Computed values

Task: estimate the PBE result for Al3As2GaP2 in #42.
Answer: volume per atom 22.2 Å^3/atom

Q: What does MACE-MPA-0 (machine-learned potential) give for AlBP2 in #156?
A: The volume per atom is 15.9 Å^3/atom.

Q: What does PBE give for Al2GaN6Sc2Y in #5 (at 4 GPa)?
A: The volume per atom is 10.7 Å^3/atom.

As measured, NbSe2 (P-6m2) has a volume of 22.24 Å³/atom (diffraction).
Q: What does PBE+D3(BJ) give for 1T-niobium(IV) selenide?
A: The volume per atom is 20.7 Å^3/atom.

Q: What does rev-vdW-DF2 give for AlPbTe in #166?
A: The volume per atom is 32.3 Å^3/atom.

Task: estimate the r²SCAN result for half-Heusler BiFeNb in #216.
Answer: volume per atom 18.4 Å^3/atom

Q: What does PET-OMAD-S (machine-learned potential) give for GePb2S2Se in #156?
A: The volume per atom is 24.3 Å^3/atom.

Q: What does rev-vdW-DF2 give for HfS4Se4Sn2Zr in #156?
A: The volume per atom is 24.5 Å^3/atom.